First-principles data

A neutral N vacancy defect (next to 5 Mo and 1 Ti) in Ti5Mo3N4 in Pmm2, No. 25 (24 atoms per supercell) was studied in r2SCAN+SOC, where its density of states within about 0.4 eV of the Fermi energy equals 0.607 states/eV per atom.

Within r2SCAN, a neutral Al vacancy defect in La2Au2Al in P4/mbm, No. 127 (30 atoms per supercell) is found to have a density of states within about 0.4 eV of the Fermi energy of 0.689 states/eV per atom.

Within PBEsol, a neutral Ni vacancy defect (site 3 of 4) in PtNi4CuAl6 in P4mm, No. 99 (24 atoms per supercell) is found to have a density of states within about 0.4 eV of the Fermi energy of 0.354 states/eV per atom.

KTlAu2Te2 in P-3m1, No. 164 was studied in mBEEF, where its density of states within about 0.4 eV of the Fermi energy equals 0.062 states/eV per atom.

Sc2InN in Cmcm was studied in PBEsol, where its density of states within about 0.4 eV of the Fermi energy equals 0.535 states/eV per atom.

A substitutional Pb impurity at the Ga site (site 1 of 3) in Sr2Ir3AuGa4 in C222, No. 21 (site fraction 1/12) was studied in BEEF-vdW, where its density of states within about 0.4 eV of the Fermi energy equals 0.488 states/eV per atom.

Within AM05, BaOsBiO6 in P312, No. 149 is found to have a density of states within about 0.4 eV of the Fermi energy of 0.418 states/eV per atom, a spin polarization ratio near the Fermi energy of 33.80 % and a largest local spin magnetic moment μ_spin of 0.695 μB.

YCo4Sn2Ge4 in I-42m was studied in LDA, where its density of states within about 0.4 eV of the Fermi energy equals 0.515 states/eV per atom.

A neutral Ba vacancy defect in BaAg2Al2 in I4/mmm, No. 139 (25 atoms per supercell) was studied in HSE06, where its density of states within about 0.4 eV of the Fermi energy equals 0.415 states/eV per atom.

Within PBEsol, RhNiAl2 in P4/mmm, No. 123 (remark: doubtful: the average over energy may be far from the value at the Fermi level itself, and can even change the other way) is found to have a density of states within about 0.4 eV of the Fermi energy of 0.486 states/eV per atom.

Ti6BSb2 in P-62m, No. 189 was studied in LDA, where its density of states within about 0.4 eV of the Fermi energy equals 0.707 states/eV per atom.

Ca3Pt2Ge3 in P2_1/m, No. 11 was studied in PBEsol, where its density of states within about 0.4 eV of the Fermi energy equals 0.500 states/eV per atom.

Within vdW-DF-C09, a substitutional Ge impurity at the Si site in WSi in P4/nmm, No. 129 (site fraction 1/16) is found to have a density of states within about 0.4 eV of the Fermi energy of 0.285 states/eV per atom.

MnRuCoGa in F-43m, No. 216 was studied in PBEsol, where its density of states within about 0.4 eV of the Fermi energy equals 0.748 states/eV per atom, its spin polarization ratio near the Fermi energy equals 75.37 % and its largest local spin magnetic moment μ_spin equals 2.604 μB.

Ba2ScN4 in I4/mmm, No. 139 was studied in N12, where its density of states within about 0.4 eV of the Fermi energy equals 1.060 states/eV per atom.

In experiments on Mn3Ge (Pm-3m), the ordered moment is 0.87 μB (powder, for Mn, saturation magnetisation per Mn). Within rMS-RPBEl, L12 Mn3Ge in Pm-3m is found to have a density of states within about 0.4 eV of the Fermi energy of 0.872 states/eV per atom, a spin polarization ratio near the Fermi energy of -45.53 % and a largest local spin magnetic moment μ_spin of 2.417 μB.